orthorhombic CuC₂N₃ [Cmcm], ε_biax = +2% in the (001) plane / optB88-vdW / calculated smallest direct gap: 2.396 eV
orthorhombic Cd₂Zn₃S₃Se₂ [Imm2], (010)-plane biaxial strain: +3%, cell clamped out of plane / HSE06 / calculated smallest direct gap: 2.006 eV
33R-SiC [R3m], +3% biaxial strain in the (0001) plane, other dimensions held / DD-RSH-CAM (remark: doubtful: the result may have an error that comes from the set-up or the analysis) / calculated smallest direct gap: 5.243 eV; vs experiment: unstrained SiC (cubic, F-43m): smallest direct gap = 6.0 eV (300 K)
monoclinic SrZn₂PbTeSe₃ [Pm] / evGW0@r2SCAN / calculated smallest direct gap: 2.485 eV
trigonal Hf₂PtS₄Se₂ [P3m1] / DD-r2SCANH / calculated smallest direct gap: 1.965 eV
ScCuSe2 [P-421m] / HSE06 / calculated smallest direct gap: 1.621 eV / hole effective mass m_h* harmonically averaged over directions: 0.516 m0 / modulus of rigidity (Hill average): 36.61 GPa / polycrystalline Young's modulus (Hill): 93.71 GPa / elastic tensor component C11: 111.3 GPa / elastic tensor component C12: 49.42 GPa
tetragonal Sr₄SbTe₂Cl [I4/mmm], ε_biax = +2.4% in the (100) plane / r2SCAN50 / calculated smallest direct gap: 3.922 eV
c-BN, +1.2% [001] uniaxial strain / PBEsol / calculated smallest direct gap: 8.698 eV; vs experiment: BN (hexagonal (h-BN), P63/mmc): smallest direct gap = 6.4 eV (film, 300 K, photocurrent spectroscopy)
CsScGeBr6 [P312] / HISS+SOC / calculated smallest direct gap: 4.295 eV
rhombohedral LaAlO3 [R-3c], +2.25% shear strain between [1-100] and [11-20] / HSE06 / calculated smallest direct gap: 5.119 eV; vs experiment: unstrained LaAlO3 (R-3c): band gap = 5.6 eV (single crystal, optical measurement)
orthorhombic IrAsS [Pca2₁] / DD-r2SCANH / calculated smallest direct gap: 2.857 eV
hexagonal GaBNAs [P6̄m2], at a pressure of 1 GPa / r2SCAN+D3(BJ) / calculated smallest direct gap: 0.410 eV
rhombohedral Ag₂TeBr₆ [R3̄], lattice fixed to that of Ag₂TeCl₆ / LDA+SOC / calculated smallest direct gap: 1.481 eV
rhombohedral Na₂TaBiO₆ (sodium tantalum bismuth oxide) [R3], ε_biax = +1.6% in the (0001) plane / HSE06 / calculated smallest direct gap: 2.880 eV
trigonal W₄S₅Se₃ [P3m1] / HISS / calculated smallest direct gap: 0.867 eV
rhombohedral PbMgSeTe [R3m] / PBEsol / calculated smallest direct gap: 0.891 eV